Crystal	Space group	System	Functional	Remark	Work function φ [eV]	expt.
α-MoSi2	I4/mmm	(110) surface, 13.5 Å film	DFT (LDA)	-	4.45	MoSi2 (I4/mmm): work function 4.73 eV
NaYAgIn(110)	P4mm	10.3 Å film	DFT (LDA)	-	2.93	-
NiFe	Cmmm	(010) surface, 10.8 Å film	DFT-PBE	-	4.61	-
BiSbSeTe$_{2}$	-	P at the Te position (site 2 of 4) in a sheet, 1 in 8	DFT-PBE	doubtful	5.12	-
iron palladium (FePd)	R$\bar{3}$m	(11$\bar{2}$0)-oriented surface, 5.4 Å film	DFT (LDA)	-	4.54	-
W$_{3}$MoSi$_{8}$(010)	Immm	11.8 Å film	DFT-r2SCAN	-	4.61	-
AuCu$_{3}$	-	thin (111)-oriented layer, about 11 Å thick, with Pd for the outermost Cu	DFT-r2SCAN	-	5.10	-
Ca2N	-	(11-20) film, about 9 Å thick	DFT-PBEsol	-	2.36	-
WMoC(001)	P2$_{1}$2$_{1}$2	18.1 Å film	DFT-PBE	-	4.34	-
WMoSi$_{4}$(100)	C2/m	11.8 Å film	optB88-vdW	-	4.70	-
zirconium nitride (ZrN)	P6$_{3}$/mmc	(10$\bar{1}$0)-oriented surface, 8.3 Å film	DFT-PBEsol	-	4.00	ZrN (Fm-3m): work function 3.9 eV
Ta2NbSi6	C222	(001) surface, 6.6 Å film	DFT-PBEsol	-	4.15	-
Pt$_{2}$CuAl$_{6}$(10$\bar{1}$0)	P$\bar{3}$m1	14.3 Å film	DFT-PBEsol	-	4.36	-
HfPdSi(010)	Pnma	3.9 Å film	DFT-PBE	-	4.39	-
TaAl	-	thin (110)-oriented layer, about 12 Å thick ({100} on the underlying cubic axes), with In for the outermost Al	DFT (LDA)	-	4.31	-
copper indium oxide (CuInO$_{2}$)	P3m1	(11$\bar{2}$0)-oriented surface, 7.0 Å film	DFT-r2SCAN	-	4.71	-
rutile ruthenium dioxide(001)	-	4.7 Å film	DFT-PBEsol	-	4.59	RuO2 (P42/mnm): work function 4.9 eV
rock-salt HfN	Fm-3m	(001) surface, 6.8 Å film	AM05	-	2.09	HfN (Fm-3m): work function 3.7 eV
PtPdSi$_{2}$(100)	Pmn2$_{1}$	7.1 Å film	DFT-PBE	-	4.67	-
NbSiC2	P63mc	(10-10) surface, 8.2 Å film	DFT-PBEsol	-	3.61	-
2H graphite (carbon)	-	ultrathin sheet, 4 layers	rev-vdW-DF2	-	4.46	C (P63/mmc): work function 4.8 eV (film, 7 layers, Kelvin probe force microscopy in ultra-high vacuum)
Ni$_{2}$AlAs(010)	Pmn2$_{1}$	10.8 Å film	DFT-r2SCAN	-	4.15	-
BaPbSO$_{6}$(110)	F$\bar{4}$3m	5.9 Å film	DFT-PBE	doubtful: the cells may differ in a second way, such as a distortion that only some of them made, so their differences needn't come from the stated change	3.98	-
nickel hydride (NiH)	Fm$\bar{3}$m	(001)-oriented surface, 7.4 Å film	WC	-	4.94	-
NaIn	Fd-3m	(001) surface, 7.4 Å film	DFT-PBE	-	3.07	-
CuZn(11$\bar{2}$0)	R$\bar{3}$m	7.9 Å film	DFT-PBE	-	4.07	-
C49 titanium disilicide(001)	-	5.4 Å film	DFT-PBE	-	4.46	TiSi2 (Fddd): work function 3.95 eV
SrAg$_{2}$As$_{2}$(100)	P4/nmm	6.6 Å film	DFT (LDA)	-	4.44	-
MnPtSb	-	thin (110)-oriented layer, about 11 Å thick, with Cu for the outermost Mn	DFT-PBE	-	4.64	-
TiMn$_{2}$Sn(100)	Ama2	4.4 Å film	DFT-PBEsol	doubtful	4.47	-
Au3CuIn2	-	(110) film, about 8 Å thick	DFT (LDA)	-	4.81	-
nickel monosilicide (NiSi)	-	thin (010)-oriented layer, about 8 Å thick, with Co for the outermost Ni	DFT-PBEsol	-	4.96	-